Computed values

| formula | space group | system | functional | remark | result | experiment |
|---|---|---|---|---|---|---|
| HfNb3O8 | R-3m | +2% (0001) biaxial strain, out-of-plane dimension fixed | HSE06 | - | computed VBM–CBM gap 0.0 eV | - |
| Au2Cu3Pd3 | Cmmm | +2% isotropic strain within the (001) plane | MVS | - | N(E) within ~0.2 eV of EF 0.363 states/eV per atom | - |
| MgHg2ZnTe4 | Pmm2 | -2% uniaxial strain along [001] | r2SCAN | - | electron effective mass 0.07 m_e | - |
| CoPd2Ni5 | Cmmm | - | PBEsol | - | N(E) within ~0.2 eV of EF 1.399 states/eV per atom; degree of spin polarisation around EF -76.07 %; highest spin moment of any atom 1.825 Bohr magnetons | - |
| AuInSeTe | P4mm | - | PBEsol | - | volume per atom 24 Å3/atom | - |
| Mg2CdZnO4 | P3m1 | +2.4% biaxial strain in the (0001) plane | PBEsol | doubtful | ε∞ (isotropic average) 4.454; directionally averaged long-wavelength refractive index 2.110 | - |
| Ba2CuNi3P8 | P-4m2 | -1.2% uniaxial strain along [110] | AM05 | - | N(E) within ~0.4 eV of EF 0.320 states/eV per atom | - |
| TiMn4Al | F-43m | -4.5% biaxial strain in the (111) plane, other dimensions held | vdW-DF-cx | - | N(E) within ~0.2 eV of EF 1.139 states/eV per atom; E_strain 89.00 meV/atom; mean in-plane normal stress in the tension-positive convention -29.36 GPa | - |
| H8N2S2Sn4 | C2/c | - | r2SCAN+rVV10 | - | volume per atom 16 Å3/atom | - |
| C13H11Br2N2Sb | Cm | under 2 GPa pressure | PBEsol | - | computed smallest valence-to-conduction band gap at the same k-point 1.972 eV | - |
| Al10TaTi | R-3 | -1% isotropic strain within the (11-20) plane | r2SCAN | - | N(E) within ~0.4 eV of EF 0.414 states/eV per atom; E_strain 2.486 meV/atom; mean in-plane normal stress in the tension-positive convention -2.542 GPa | - |
| C2I4O2Pt2 | C2/c | +0.8% isotropic strain within the (010) plane | r2SCAN+D3(BJ) | doubtful | electron effective mass 1.93 m_e | - |
| C3LuN6Sc | Cm | - | vdW-DF-cx | - | computed VBM–CBM gap 1.9 eV | - |
| P2Ru2Ta | P-3m1 | in the TaNi2P2 lattice | HSE06 | - | computed VBM–CBM gap 0.0 eV | - |
| distrontium iridium tetroxide (Sr2IrO4) | P4/mmm | -3% isotropic strain within the (100) plane | HLE16 | - | highest spin moment of any atom 1.611 Bohr magnetons | unstrained Sr2IrO4 (single-layer Ruddlesden-Popper, tetragonal, I41/acd): ordered moment = 0.29 μB (for Ir, neutron powder diffraction) |
| Ag3Mn3Se8V | R-3m | - | HLE17 | - | computed VBM–CBM gap 0.0 eV | - |